DFT results

| Formula | Symmetry | System | Theory | Remark | Magnetic moment [μB/atom] | measured |
|---|---|---|---|---|---|---|
| Sr2FeCuO6 | R-3 | - | r2SCAN meta-GGA | - | 0.50 | - |
| Gd2Cu2GeSn | #187 | - | PBEsol+SOC | - | 2.34 | - |
| Mn6InGaC2 | Fm-3m | -2% uniaxial strain along [001] | r2SCAN meta-GGA | - | 1.95 | - |
| Zr6Cr3Ir2Au | #65 | - | DFT (PBEsol) | - | 0.15 | - |
| Heusler MnCo2Sn | - | +1.5% uniaxial deformation along [110] | OFR2 | - | 1.26 | unstrained MnCo2Sn (Fm-3m): saturation moment per atom 1.27 μB |
| CuNiO2 | #47 | - | optB88-vdW | - | 0.00 | - |
| isoferroplatinum (FePt3) | - | - | AM05 | not the ground state | 1.08 | Fe0.25Pt0.75 (alloy, Fm-3m): saturation moment per atom 0.94 μB (4.2 K, magnetization) |
| BaFeO3 | Pm-3m | -1.5% biaxial strain in the (001) plane | PBEsol+SOC | - | 0.69 | unstrained BaFeO3 (cubic perovskite, Pm-3m): saturation moment per atom 0.7 μB (powder, in a saturating field, magnetisation) |
| Ba2Co2Zn | R-3m | - | r2SCAN+rVV10 | - | 0.75 | - |
| Sc4IrAu | P4/mmm | - | PBEsol+SOC | doubtful: a missing or small moment may come from starting with too little spin, or none | 0.00 | - |
| TiVSn2O8 | Immm | - | HSE03 | - | 0.08 | - |
| CdI2-type VI2 | P-3m1 | - | DD-r2SCANH | - | 1.00 | - |
| VCo3Al2 | #123 | +2.4% strain along [001], no Poisson relaxation | TASK | - | 0.38 | - |
| CoAl | #191 | - | DFT-LDA | - | 0.39 | - |
| Ni7Ge | Fm-3m | +3.6% biaxial strain in the (001) plane | HSE12 | - | 0.80 | - |
| Mo2AlNi | #65 | - | HSE06 hybrid DFT | - | 0.17 | - |
| Co4N | Pm-3m | +2.4% biaxial strain in the (001) plane | r2SCAN meta-GGA | - | 1.36 | - |
| L10 MnPd | - | under biaxial strain of +1% in the (001) plane | r2SCAN meta-GGA | - | 0.00 | - |
| rutile VO2 | #136 | pressurized to 4.5 GPa | DFT-LDA | - | 0.30 | - |
| L11 CuNi | #166 | - | LDA (VWN) | doubtful | 0.00 | - |
| CoZrF6 | #148 | pressurized to 3 GPa | r2SCAN meta-GGA | - | 0.38 | - |
| MnCN2 | P-6m2 | on the lattice of FeCN2 | DFT-LDA | - | 0.00 | - |
| CaMo2O4 | #141 | +3.6% strain along [100], no Poisson relaxation | r2SCAN meta-GGA | - | 0.00 | - |
| AcCuF6 | #12 | pressurized to 10 GPa | PBEsol+SOC | - | 0.00 | - |